First-principles data

[DFT-HSE06] orthorhombic Ag3PS4 (silver thiophosphate) (Pmn2_1), point defect Sn(Ag) (site 1 of 2), 1 of 12 replaced: calculated max. energy gap near E_F = 1.124 eV, calculated energy of the lowest unoccupied state relative to the highest occupied state = 0.000 eV [experiment: undoped Ag3PS4 (Pmn21): band gap = 2.43 eV (powder, diffuse reflectance)]
[DFT-HSE06] orthorhombic SrCO3 (strontium carbonate) (Imm2), neutral point defect V(O) (4-fold site), 30-atom simulation cell: avg. 1NN radial relaxation around the defect (+ outward, − inward) = -0.254 angstrom, maximum displacement of a host atom from its unrelaxed position = 0.276 angstrom
[DFT-HSE06] inverse trirutile Cr2WO6(100) surface, 6.8 Å thick layer (remark: not the ground state): surface formation energy = 1.3 J/m2
[vdW-DF-cx] rhombohedral Ag2Cu3(10-11) surface (R-3m), 4.7 Å thick layer: DOS within ~0.2 eV of E_F = 0.260 states/eV per atom
[DFT-HSE06] monoclinic ordered Zn0.5Cd0.5O2 (P2_1/c) (remark: doubtful): conduction-band effective mass = 1.73 m0
[rVV10] triclinic ordered SnS1.5Te0.5 (P1), point defect Se(Te) (site 1 of 2), 1 of 4 replaced: substitution energy E_sub = -0.4 eV
[DFT (LDA)] rhombohedral Ca4Sn3GeN8 (R-3m), point defect Bi(Sn), 1 of 6 replaced (remark: doubtful: it includes the strain energy of another functional's geometry): substitution energy E_sub = 2.7 eV
[DFT-r2SCAN] monoclinic Sr4NbSb3O14 (Cm): average distance from Nb to its 6 nearest neighbors = 1.997 angstrom, average distance from Sb to its 6 nearest neighbors = 1.996 angstrom
[SevenNet-l3i5 (machine-learned potential)] monoclinic In5NP2As2 (Cm): average volume per atom = 25 Å^3/atom
[r2SCAN+rVV10] Sc3NiC4 (Immm): DOS within ~0.2 eV of E_F = 0.228 states/eV per atom
[HISS] monoclinic ScPd6Ga2(100) surface (C2/m), 7.6 Å thick layer: DOS within ~0.2 eV of E_F = 0.375 states/eV per atom
[rVV10] triclinic VSnSe4 (P-1) (remark: doubtful: it relaxed to a cell whose proportions differ from the given one's by over 8%): average volume per atom = 24 Å^3/atom
[DFT-r2SCAN] tetragonal LaInO (P4/nmm): average volume per atom = 24 Å^3/atom
[DFT-HSE06] tetragonal In4PAs2Sb (P-4m2): calculated max. energy gap near E_F = 0.351 eV, calculated energy of the lowest unoccupied state relative to the highest occupied state = 0.351 eV
[r2SCAN+rVV10] Nb2MoSe2Te4 (P3m1), Bi substituting for Te (site 3 of 4), 1 in 16: cell parameter a = 3.508 angstrom, lattice constant c = 21.58 angstrom, average of the 3 shortest interatomic distances from the doping site = 3.010 angstrom, ΔV_atom/V_atom = -0.611 %
[DFT-PBEsol] trigonal Ga3Al3P4As2 (P3m1), neutral point defect V(P) (site 1 of 4), 48-atom simulation cell (remark: doubtful: the moment doesn't fit the electron count, so bands are partly filled on this k-mesh): net spin magnetization integrated over the cell = 0.556 Bohr magnetons, maximum local spin moment = 0.040 Bohr magnetons